First-principles data

ScAl3N4 [Pm]
functional: PBEsol
static dielectric constant: 10.4
experiment: Sc0.25Al0.75N (alloy, wurtzite, P63mc): static permittivity 22 (film, along c, 300 K, capacitance-voltage)

K2MgH3F [Immm], -1% biaxial strain in the (001) plane
functional: r²SCAN+D3(BJ)
static dielectric constant: 6.5

ordered Na0.25Li0.75Cl [Imm2, #44]
functional: PBEsol
static dielectric constant: 10.7

ordered Ga0.6Al0.4N [Imm2, #44]
functional: PBEsol
static dielectric constant: 9.6

tin disulfide [Fd-3m, #227], +3.6% [001]/[110] shear strain
functional: r2SCAN
static dielectric constant: 12.6
experiment: unstrained SnS2 (P-3m1): static permittivity 17.8 (in the basal plane)

ordered Mg0.2Zn0.2Cd0.6Te [P1, #1]
functional: PBEsol
remark: doubtful
static dielectric constant: 10.8

MoLa6O12 [R-3, #148], +0.75% isotropic strain within the (10-10) plane
functional: PBEsol
static dielectric constant: 30.8

ordered Sr0.25Ca0.75O [Pm-3m, #221], +3% isotropic strain within the (001) plane
functional: r²SCAN+D3(BJ)-ATM
static dielectric constant: 26.9